{"formula": "antifluorite Na2Se", "sg": "Fm-3m", "case": "+1% biaxial strain in the (110) plane", "xc": "r2SCAN", "calculated E_g (direct) [eV]": 2.590}
{"formula": "TiTaSi2", "sg": "No. 166", "xc": "PBEsol", "density of states N(E) averaged over approximately E_F ± 0.2 eV [states/eV per atom]": 0.603, "mean carrier speed at the Fermi energy [10⁵ m/s]": 4.060, "G_H [GPa]": 48.12, "Young's modulus (Voigt–Reuss–Hill average) [GPa]": 129.9, "elastic tensor component C11 [GPa]": 211.4, "elastic tensor component C12 [GPa]": 88.85}
{"formula": "O3-sodium cobalt oxide", "case": "at 7.5 gigapascals", "xc": "PBEsol", "atomic volume [Å^3/atom]": 8.9}
{"formula": "Cd2SSe", "sg": "No. 115", "case": "under biaxial strain of -1.6% in the (001) plane", "xc": "PBEsol", "longitudinal acoustic velocity (polycrystalline average) [km s⁻¹]": 3.877, "polycrystalline shear wave velocity [km s⁻¹]": 1.721, "elastic-constant Debye temperature T_D [K]": 194.6}
{"formula": "cadmium sulphide", "sg": "No. 36", "xc": "PET-OMAD-S (machine-learned potential)", "elastic-constant Debye temperature T_D [K]": 213.2, "experimental value": "CdS (P63mc): Debye temperature 216 K (calorimetric, low-temperature limit, T = 0; Mn impurity present)"}
{"formula": "CuAu-ordered GaAlAs2", "sg": "P-4m2", "xc": "HSE06@PBE", "calculated E_g (direct) [eV]": 1.807}
{"formula": "barium nitride hydride", "sg": "No. 166", "case": "under biaxial strain of +1% in the (0001) plane", "xc": "PBEsol", "a-axis lattice constant [Å]": 4.007, "unit-cell parameter c [Å]": 20.29, "volumetric mass density [g cm⁻³]": 5.114, "average nearest-neighbor distance [Å]": 2.810, "minimum distance from N to its nearest neighbors [Å]": 2.751, "d_max from N to its first coordination shell [Å]": 2.751, "experimental value": "unstrained Ba2NH (R-3m): a = 4.026, c = 20.493 Å (293 K, diffraction)"}
{"formula": "CdPbSe2", "sg": "No. 115", "xc": "LDA", "average electron effective mass [mₑ]": 0.28}
{"formula": "TiMoN", "sg": "No. 109", "xc": "PBEsol", "remark": "without LO-TO splitting", "top zone-centre optical mode [1/cm]": 638}
{"formula": "Ti3NbN4", "sg": "No. 221", "xc": "r2SCAN", "remark": "without LO-TO splitting", "top zone-centre optical mode [1/cm]": 573}
{"formula": "MgAl2O4 spinel", "sg": "Fd-3m", "case": "at 4.5 GPa", "xc": "PET-OMAD-S (machine-learned potential)", "lattice thermal conductivity (κ_xx + κ_yy + κ_zz)/3 at 300 K [W/(m K)]": 34.80, "isotropic average of the lattice thermal conductivity tensor at 300 K in the absence of isotopic disorder [W/(m K)]": 35.28, "experimental value": "MgAl2O4 (Fd-3m) at ambient pressure: thermal conductivity 15 W/(m K) (ceramic)"}
{"formula": "K2PdC2", "sg": "No. 164", "case": "ε_[0001] = +1.5%, uniaxial", "xc": "PBEsol", "remark": "without LO-TO splitting", "top zone-centre optical mode [1/cm]": 1792, "experimental value": "unstrained K2PdC2 (P-3m1): highest zone-centre phonon 1850 cm⁻¹ (powder, Raman)"}
{"formula": "ZrW2", "sg": "No. 227", "case": "under biaxial strain of -0.5% in the (110) plane", "xc": "MACE-MPA-0 (machine-learned potential)", "elastic strain energy [meV/atom]": 1.085, "direction-averaged in-plane stress σ_ip (positive for tension) [GPa]": -1.855}
{"formula": "TaCo2Al", "sg": "No. 123", "xc": "MACE-MPA-0 (machine-learned potential)", "remark": "doubtful: it relaxed to a cell whose proportions differ from the given one's by over 8%", "B_0 [GPa]": 207}
{"formula": "trigonal magnesium bismuthide", "xc": "PET-OMAD-S (machine-learned potential)", "remark": "without LO-TO splitting", "top zone-centre optical mode [1/cm]": 223}
{"formula": "Zr2RuN", "sg": "P63/mmc", "case": "on the lattice of Zr2RuC", "xc": "PBEsol", "ρ_ph(300 K) in the ab plane [uOhm cm]": 41.31, "ρ_ph(300 K) along c [uOhm cm]": 60.94, "e-ph coupling constant": 0.612, "electron MFP at 300 K [nm]": 6.939}